{"formula": "YScRu2", "sg": "Fm-3m", "xc": "r2SCAN", "calculated band gap [eV]": 0.00}
{"formula": "InGaZrSn4O13", "sg": "C2/m", "xc": "HSE06", "calculated band gap [eV]": 3.40}
{"formula": "HgOS", "sg": "P63", "xc": "HSEsol", "calculated band gap [eV]": 1.23}
{"formula": "TaSbO5", "sg": "P2_1/c, monoclinic", "xc": "HSE06", "calculated band gap [eV]": 2.68}
{"formula": "alpha-ZnP2", "sg": "P4_32_12, tetragonal", "xc": "r2SCAN", "calculated band gap [eV]": 1.65, "measured": "band gap = 2.18 eV (single crystal, 293 K)"}
{"formula": "W8CoAl", "sg": "Cmmm, orthorhombic", "xc": "r2SCAN", "calculated band gap [eV]": 0.00}
{"formula": "K4Zn2OS3", "sg": "Cm", "xc": "HSE06", "calculated band gap [eV]": 3.60}
{"formula": "BaPtSi", "sg": "Cmce, orthorhombic", "xc": "r2SCAN", "calculated band gap [eV]": 0.00}
{"formula": "CaSnI4", "sg": "P2/m, monoclinic", "xc": "r2SCAN", "calculated band gap [eV]": 2.71}
{"formula": "B2 CsBr", "xc": "HSE06", "calculated band gap [eV]": 5.78, "measured": "band gap = 7.3 eV"}
{"formula": "orthorhombic SrGe2", "xc": "r²SCAN+rVV10", "calculated band gap [eV]": 0.55}
{"formula": "AcTaO4", "sg": "P2_1/c, monoclinic", "xc": "HSE06", "calculated band gap [eV]": 5.81}
{"formula": "Sm3BeAlO7", "sg": "P63", "xc": "HSE06", "remark": "4f levels left out", "calculated band gap [eV]": 6.38}
{"formula": "TiRh3", "sg": "Pm-3m", "xc": "r2SCAN", "calculated band gap [eV]": 0.00, "measured": "band gap = 0 eV (a metal, no gap)"}
{"formula": "LuY2Ni", "sg": "Pnma, orthorhombic", "xc": "r2SCAN", "calculated band gap [eV]": 0.00}
{"formula": "In3SnTe3I2", "sg": "P3m1, trigonal", "xc": "HSE06", "calculated band gap [eV]": 1.23}